At the DFT-PBE level, SnSiGe2 (C2/m) shows a V/N of 25.7 Å³/atom.
According to DFT (LDA), the neutral Sb self-interstitial (Sb_i) in InGa5P5Sb (P3m1) (supercell of 36 atoms) has a maximum host-atom displacement of 0.839 Å.
According to DFT (LDA), LaTi3Si4 (Pm) has a cell length a of 5.174 Å, a b of 3.648 Å and a cell parameter along the c axis of 7.135 Å.
At the r2SCAN+D3(BJ)-ATM level, N incorporated on the O sublattice (NO) in cubic STO (Pm-3m) (1 of 24 replaced) shows a substitutional energy of 5.59 eV.
At the DFT-PBEsol level, the alpha-ThSi2-type lanthanum disilicide (1 0 0) surface (8.5 Å thick film) shows a surface energy γ of 1.18 J/m^2.
According to DFT-PBE, the (1 1 1) surface plane of Ge (germanium) (16.6 Å thick hydrogen-passivated film) has a distance between the slab's top and bottom atomic planes, not counting H of 14.02 Å and a closest contact distance among atoms other than hydrogen of 2.482 Å.
When HfO2 (phase not stated) is measured, the electron affinity is 2.7 eV. At the DFT-PBEsol level, the monoclinic hafnia (0 0 1) surface (P2_1/c) (7.9 Å thick film) (remark: doubtful: a label or description may not fit the structure that was computed) shows an electron affinity of 2.95 eV.
According to DFT-PBEsol, Si incorporated on the Sb sublattice (SiSb) in Al3As2Sb (P3m1) (1 of 4 replaced) has a cell length a of 4.077 Å, a cell parameter along the c axis of 10.16 Å, an average distance from the impurity site to the 4 nearest atoms of 2.428 Å and a volume change per atom of -2.401 %.
According to DFT-HSE06, the (11-20) surface of Al3PAs2 (P3m1) (4.0 Å film) has an ionization potential (IP) of 6.25 eV.
At the DFT-PBEsol level, O incorporated on the N sublattice (ON) (next to 3 Al and 1 Sc) in ScAlN2 (P3m1) (1 of 18 replaced) shows a calculated maximum gap around the Fermi energy of 2.721 eV and a calculated highest occupied to lowest unoccupied eigenvalue gap of 0.000 eV.
At the DFT-PBEsol level, the LaNi2Ge2 (1 0 0) surface (I4/mmm) (4.2 Å thick film) shows a surface energy γ of 1.39 J/m^2.
At the DFT-PBEsol level, the PtPdSe4 (0 1 0) surface (P2_1/c) (11.6 Å thick film) shows a surface energy γ of 0.74 J/m^2.
According to DFT-PBE, the (10-10) surface plane of LiCl (lithium chloride) (P6_3mc) (3.4 Å thick film) has a surface energy γ of 0.14 J/m^2.
According to RPBE, the L10 PdNi (1 1 0) surface (P4/mmm) (7.5 Å thick film) has a work function of 4.75 eV.
According to DFT-r2SCAN, HfZr2Ti2N5 (Cm) has a DOS near EF (about ±0.4 eV) of 0.366 states/eV per atom.
At the DFT-PBEsol level, the (0 0 1) surface plane of AgP2 (silver diphosphide) (P2_1/c) (7.1 Å thick film) shows an ionization potential (IP) of 5.14 eV.
According to DFT-PBEsol, neutral As on the P site (AsP) in Al4AsP3 (P-43m) (supercell of 32 atoms) has an average displacement of first-nearest-neighbor atoms away from the defect site of 0.063 Å and a maximum host-atom displacement of 0.063 Å.
Experiment gives GeSe2 (P21/c) a formation enthalpy of -102 kJ/mol (by combustion calorimetry in fluorine). According to PBE+D3(BJ), GeSe2 (Ibam) has an E_f of -0.18 eV atom⁻¹.
According to DFT-r2SCAN, β-diniobium nitride has a DOS near EF (about ±0.4 eV) of 0.381 states/eV per atom.
At the DFT-PBE level, a neutral Te vacancy (VTe) in a sheet of Bi2Se2Te (supercell of 35 atoms) shows an electron affinity of 4.68 eV.
According to DFT-PBE, an ultrathin sheet of Sc4SSe3Te2 has an electron affinity of 4.98 eV.
According to PET-OMat-S (machine-learned potential), a neutral Ta vacancy (VTa) in TaW2MoN4 (P3m1) (vs. pure elements, 32 atoms/cell) has a formation enthalpy of 1.33 eV.
According to rev-vdW-DF2, Fe2NiSe3 (P21/m) (remark: doubtful) has a mean interlayer d-spacing of 5.456 Å.
According to DFT-PBEsol, the InGaSb2 (11-20) surface (P3m1) (4.5 Å thick film) has an electron affinity of 3.81 eV.